Calculated properties

- Ti$_3$Ta$_2$Nb$_2$Ru$_7$ (space group Pm): BEEF-vdW N(E) within ~0.4 eV of E$_F$ 0.614 states/eV per atom
- K$_3$TaNb$_2$O$_9$ (space group Pm), neutral $\mathrm{V_{Nb}}$ (site 1 of 2), 30-atom simulation cell: r²SCAN+rVV10 (remark: doubtful: the moment doesn't fit the electron count, so bands are partly filled on this k-mesh) total spin magnetic moment of the cell 4.875 μ_B, largest atomic spin magnetic moment 1.001 μ_B
- Pt$_3$Ni$_7$ (space group C2/m): DFT (PBEsol) magnetic moment 0.56 Bohr magnetons per atom
- In$_4$GaN$_5$ (space group Imm2), (100) facet, 5.2 Å thin film: r²SCAN+SOC calculated band gap 0.73 eV; vs lab value: Ga0.2In0.8N (alloy, P63mc): band gap 0.98 eV (film, 10 K, photoluminescence)
- Lu2BiO2, (101) film, about 7 Å thick (on the ordered crystal's own axes), with Y for the outermost Lu: hybrid DFT (HSE06) N(E) within ~0.2 eV of E$_F$ 0.183 states/eV per atom
- Ga$_3$Al$_4$P$_6$As (space group R3m), $\mathrm{Ge_{Ga}}$ (next to 4 P), 1-in-9 replacement: DFT (PBEsol) (remark: doubtful) total spin magnetic moment of the cell 0.374 μ_B, largest atomic spin magnetic moment 0.050 μ_B
- Pb$_2$SnS$_2$Se (space group P-3m1), (11-20) facet, 8.4 Å thin film: HISS EA 3.25 eV
- CsInBr$_3$ (space group R-3), (10-10) facet, 7.0 Å thin film: hybrid DFT (HSE06) calculated band gap 2.00 eV
- Ti2Pd2GaSb (space group I-42d), (110) surface, 8.5 Å film: N12 surface energy σ 1.62 J m⁻²
- ZnS (zinc sulfide) (space group Cm), $\mathrm{Co_{Zn}}$ (site 2 of 5), 1-in-15 replacement: DFT (PBEsol) substitution energy 1.67 eV
- MgYAl$_4$ (space group P-3m1), (10-10) facet, 14.3 Å thin film: HSEsol N(E) within ~0.2 eV of E$_F$ 0.426 states/eV per atom
- Zr3GeO8 (space group I-42m), Pd substituting for Zr (4-fold site), 1 in 12: hybrid DFT (HSE06) calculated maximum gap around the Fermi energy 3.120 eV, calculated electronic gap between occupied and empty levels 3.120 eV
- BNbO$_4$ (space group F-43m), (110) facet, 8.1 Å thin film: hybrid DFT (HSE06) surface energy σ 2.25 J m⁻²
- Hf$_2$Ta$_3$, thin film exposing the (001) face, around 9 Å thick, {433} surface in the parent cubic setting, substitutional Ti on the outermost Hf sites: hybrid DFT (HSE06) N(E) within ~0.2 eV of E$_F$ 0.814 states/eV per atom
- In$_6$AlSb$_7$ (space group I-4m2), neutral $\mathrm{V_{In}}$ (site 2 of 3), 28-atom supercell, elemental reference states: N12 (remark: doubtful: it includes the strain energy of another functional's geometry) E$_f$ 2.46 eV
- Cd$_2$HgTe$_3$ (space group Cm), neutral $\mathrm{V_{Cd}}$ (site 2 of 4), 36-atom simulation cell: DFT-LDA calculated maximum gap around the Fermi energy 0.342 eV, calculated electronic gap between occupied and empty levels 0.000 eV
- Ga4Al6P5Sb5 (space group Cm): HSE12s calculated maximum gap around the Fermi energy 0.702 eV, calculated electronic gap between occupied and empty levels 0.702 eV
- HgZn$_3$STe$_3$ (space group Amm2), (010) facet, 12.7 Å thin film: r²SCAN+rVV10 valence band maximum below the vacuum level 5.39 eV
- Cs$_2$MnCl$_6$ (space group Fm-3m), neutral $\mathrm{V_{Cl}}$, 36-atom simulation cell: DFT (r2SCAN) calculated maximum gap around the Fermi energy 0.691 eV, calculated electronic gap between occupied and empty levels 0.691 eV
- Ag$_3$ICl$_2$Br$_6$ (space group C2/m): r²SCAN+D3(BJ) average electron effective mass 0.26 m₀
- Ag5Au2 (space group C2/m): vdW-DF N(E) within ~0.4 eV of E$_F$ 0.245 states/eV per atom
- MgRh$_4$Se$_8$ (space group F-43m): r²SCAN+SOC (remark: doubtful: it includes the strain energy of another functional's geometry) formation energy from the elements -0.58 eV per atom
- Ta5W2 (space group R-3m), neutral W vacancy, 28-atom cell: hybrid DFT (HSE06) N(E) within ~0.4 eV of E$_F$ 0.765 states/eV per atom
- cubic antiperovskite Ca$_3$SnO, $\mathrm{Ba_{Ca}}$, 1-in-21 replacement: DFT (r2SCAN) lattice parameter along the a axis 4.855 angstrom, average distance from the dopant site to its 2 nearest neighbors 2.625 angstrom, volume change per atom 2.342 %